First-principles data

Within HSE06, ordered Mg0.25Zn0.25Cd0.5Te0.75Se0.25 in No. 8 (remark: doubtful: it includes the strain energy of another functional's geometry) is found to have an enthalpy of mixing ΔH_mix from the Cm end members MgZnCd2Te4 and MgZnCd2Se4 of 12.13 meV atom⁻¹.
Within PET-OMAD-S (machine-learned potential), AgCuAl2 in Pmm2 is found to have a formation energy of -0.08 eV/atom.
Within HSE06+D3(BJ), Hf2SnSSe5 in Cm is found to have a V/N of 23.9 Å³ per atom.
ZrSn2S4Se2 in Cm (-0.75% biaxial strain in the (010) plane) was studied in rVV10, where its E_strained − E_unstrained equals 0.618 meV atom⁻¹ and its mean biaxial stress (tension positive) equals -0.536 GPa.
Within optB86b-vdW, HfAuCuZn in F-43m is found to have a DOS within ~0.2 eV of E_F of 0.367 states/eV per atom and a mean magnitude of the group velocity on the Fermi surface of 5.905 10⁵ m/s.
Within PBEsol+SOC, K2H2S in No. 15 is found to have a V/N of 19.9 Å³ per atom.
Within HISS, ordered HfS2Br0.5Cl1.5 in No. 1 is found to have a calculated bandgap energy of 3.04 eV.
Within SevenNet-l3i5 (machine-learned potential), Pd3Sc2Ca in No. 123 is found to have a C44 of 17.39 GPa, a ν (Hill average) of 0.386, a v_L (polycrystal) of 4.161 km s⁻¹, a S-wave velocity of the polycrystalline material of 1.791 km s⁻¹ and an elastic Debye temperature θ_D of 223.4 K.
ordered CaTiSn0.5Si0.5O5 in No. 5 (+1.5% (010) biaxial strain) was studied in rigid-ion Morse (force field), where its E_strained − E_unstrained equals 2.901 meV atom⁻¹ and its mean biaxial stress (tension positive) equals 2.344 GPa.
Within revM06, MgCdO2 in R-3m (+2.4% biaxial strain in the (0001) plane) is found to have a calculated smallest valence-to-conduction band gap at the same k-point of 5.348 eV.
AlInBP3 in No. 8 was studied in PET-MAD-S 1.6 (machine-learned potential), where its elastic Debye temperature θ_D equals 492.1 K.
KRbSe in No. 129 was studied in r2SCAN (remark: doubtful), where its reciprocal of the direction-averaged inverse hole effective mass equals 1.745 m0.
Within AM05, Ta2C in R-3m is found to have a V/N of 13.7 Å³ per atom. In experiments on Ta2C (P-3m1), the volume is 13.77 Å³/atom (293 K, diffraction).
Within r²SCAN+D3(BJ), InSbSe3 in No. 36 (+3% strain along [100], no Poisson relaxation) is found to have an E_strained − E_unstrained of 6.720 meV atom⁻¹ and a uniaxial stress (tension positive) of 2.593 GPa.
Within vdW-DF3-opt1, LiPF6 in No. 225 is found to have a formation energy of -2.89 eV/atom. Measurements on LiPF6 (R-3) find a formation enthalpy of -2296 kJ/mol, or -2.975 eV/atom (298.15 K).
Within PBEsol, ordered Sc0.5In0.25Al0.25N in No. 156 (under 12 GPa pressure) (remark: without LO-TO splitting) is found to have a maximum zone-center phonon frequency (no LO-TO splitting) of 766 cm^-1.
Within PBEsol, CuNb2C MAX phase is found to have a B_0 of 192 GPa.
Within PBEsol, Hf6Nb2WIn3 in Cmmm is found to have a formation energy of -0.16 eV/atom.
ordered Si0.3Ge0.7 in No. 160 (-1% (0001) biaxial strain) was studied in r2SCAN, where its a equals 3.920 Å, its c equals 48.64 Å, its calculated density equals 4.562 g/cm^3, its average nearest-neighbor distance ⟨d_NN⟩ equals 2.404 Å, its shortest Ge nearest-neighbour distance equals 2.395 Å and its longest center-to-vertex distance in the Ge coordination polyhedron equals 2.448 Å.
Pd3CaB in No. 99 (under +1.5% shear between [001] and [110]) was studied in r2SCAN (remark: without LO-TO splitting), where its maximum zone-center phonon frequency (no LO-TO splitting) equals 524 cm^-1.
Within HSE06, Au5Rh3Ta4 in No. 8 is found to have a DOS within ~0.4 eV of E_F of 0.439 states/eV per atom and an enthalpy of mixing ΔH_mix from the Cmcm end members TaRh2 and TaAu2 of 22.47 meV atom⁻¹.
Within rSCAN, NbRu2 in P63/mmc (on the lattice of MoRu2) is found to have a DOS within ~0.2 eV of E_F of 0.943 states/eV per atom.
LaCo2BGe in I4mm was studied in MACE-MPA-0 (machine-learned potential), where its C44 equals 55.64 GPa, its ν (Hill average) equals 0.287, its v_L (polycrystal) equals 4.789 km s⁻¹, its S-wave velocity of the polycrystalline material equals 2.618 km s⁻¹ and its elastic Debye temperature θ_D equals 347.6 K.
Within PBEsol, HfPd2Au in Fmmm is found to have a DOS within ~0.4 eV of E_F of 0.295 states/eV per atom.